CsBa<sub>2</sub>Br<sub>4</sub>Cl (space group I4/mcm) / r2SCAN+rVV10 / density 4.47 g/cc / energy above the lowest-energy combination of other phases 44 meV atom⁻¹ / cohesive energy E<sub>c</sub> 4.05 eV atom⁻¹
KCu<sub>4</sub>Ga<sub>2</sub> (space group R-3m) / r2SCAN+rVV10 / density 5.71 g/cc / energy above the lowest-energy combination of other phases 119 meV atom⁻¹ / cohesive energy E<sub>c</sub> 3.36 eV atom⁻¹ / density of states at the Fermi energy 0.29 per eV per atom
NaMn<sub>3</sub>Nb<sub>4</sub>O<sub>12</sub> (space group Im-3) / r²SCAN / ΔH<sub>f</sub> -2.48 eV atom⁻¹
TlAuS<sub>2</sub> (space group C2/c) / r2SCAN+rVV10 / ΔH<sub>f</sub> -0.15 eV atom⁻¹
ZnO (space group F-43m) / HSE / calculated bandgap 2.43 eV [experiment: band gap = 3.27 eV (zinc blende)]
Ca<sub>3</sub>WO<sub>6</sub> (space group R-3) / r2SCAN+U / net magnetization 0.00 Bohr magnetons per atom
Hf<sub>4</sub>Zr<sub>2</sub>Ni<sub>3</sub> (space group I4/mcm) / GGA-PBE / bulk modulus K 128 GPa
Sb<sub>6</sub>O<sub>11</sub> (space group P1) / r2SCAN+D3 / atomic volume 13.9 Å³/atom
Si<sub>4</sub>As<sub>2</sub>S<sub>11</sub> (space group Amm2) / r²SCAN / net magnetization 0.00 Bohr magnetons per atom
RhPb (space group P6/mmm) / GGA-PBE / modulus of rigidity (G) 50 GPa / tensile modulus 130 GPa
Cu<sub>2</sub>AlBS<sub>4</sub> (space group I-4) / r²SCAN / net magnetization 0.00 Bohr magnetons per atom
RhPdPt<sub>2</sub> (space group P4/mmm) / r²SCAN / density 16.75 g/cc / energy above the lowest-energy combination of other phases 34 meV atom⁻¹ / cohesive energy E<sub>c</sub> 5.23 eV atom⁻¹ / density of states at the Fermi energy 1.35 per eV per atom
CoZr<sub>4</sub>N<sub>4</sub> (space group Cmcm) / r²SCAN (remark: the magnetic order is undecided) / net magnetization 0.14 Bohr magnetons per atom
Mn<sub>2</sub>UO<sub>6</sub> (space group C2/m) / r2SCAN+U / net magnetization 0.00 Bohr magnetons per atom
rock salt MgS / GGA-PBE / net magnetization 0.00 Bohr magnetons per atom
K2RbAs7 (space group P-1) / r2SCAN+rVV10 / density 3.51 g/cc / cohesive energy E<sub>c</sub> 2.84 eV atom⁻¹
Ca<sub>4</sub>PtAu<sub>2</sub>Cd (space group P4/mmm) / r²SCAN / density 7.59 g/cc / energy above the lowest-energy combination of other phases 63 meV atom⁻¹ / cohesive energy E<sub>c</sub> 3.46 eV atom⁻¹ / density of states at the Fermi energy 0.64 per eV per atom
EuPdGe (space group Pnma) / r²SCAN / modulus of rigidity (G) 32 GPa / tensile modulus 85 GPa
La<sub>4</sub>Si<sub>2</sub>Bi (space group I-42d) / r²SCAN / density 6.30 g/cc / energy above the lowest-energy combination of other phases 20 meV atom⁻¹ / cohesive energy E<sub>c</sub> 4.78 eV atom⁻¹ / density of states at the Fermi energy 0.83 per eV per atom
ordered NaGa<sub>0.5</sub>Al<sub>0.5</sub>S<sub>2</sub> (space group Pc) / GGA-PBE / net magnetization 0.00 Bohr magnetons per atom
TaZnCN (space group P6<sub>3</sub>mc) / HSE / calculated bandgap 0.89 eV
NaCoGeO<sub>4</sub> (space group P2/m), non-spin-polarized / r²SCAN / modulus of rigidity (G) 66 GPa / tensile modulus 164 GPa
Rb<sub>2</sub>TeSe<sub>2</sub> (space group Cmc2<sub>1</sub>) / r2SCAN+rVV10 / ΔH<sub>f</sub> -0.99 eV atom⁻¹
LiFe<sub>3</sub>O<sub>5</sub> (space group P2<sub>1</sub>) / GGA-PBE / calculated bandgap 0.66 eV
Cs2NiH6Kr (space group Fm-3m), no spin / r2SCAN+rVV10 / atomic volume 17.7 Å³/atom
Ba<sub>2</sub>BiSbO<sub>6</sub> (space group C2/m) / DD-r2SCANH with spin-orbit coupling / DD-r²SCANH direct–fundamental gap difference E<sub>g</sub>,dir − E<sub>g</sub> 1.15 eV
CsLiF2 (space group C2/c) / HSE / calculated lowest direct bandgap 8.59 eV
Na<sub>3</sub>RhF<sub>6</sub> (space group P2<sub>1</sub>/c) / GGA-PBEsol / net magnetization 0.00 Bohr magnetons per atom
RbOH·3H2O (space group Amm2) / r2SCAN+rVV10 / energy above the lowest-energy combination of other phases 16 meV atom⁻¹
defect chalcopyrite HgAl<sub>2</sub>Se<sub>4</sub> / GGA-PBE / atomic volume 26.9 Å³/atom [experiment: volume = 24.99 Å³/atom (diffraction)]
half-Heusler LuPtBi (space group F-43m) / GGA-PBE / density 12.91 g/cc / energy above the lowest-energy combination of other phases -121 meV atom⁻¹ / cohesive energy E<sub>c</sub> 5.04 eV atom⁻¹ / density of states at the Fermi energy 0.06 per eV per atom
LaCdAl<sub>2</sub> (space group Cmcm) / r²SCAN / density 5.28 g/cc / cohesive energy E<sub>c</sub> 3.50 eV atom⁻¹ / density of states at the Fermi energy 0.35 per eV per atom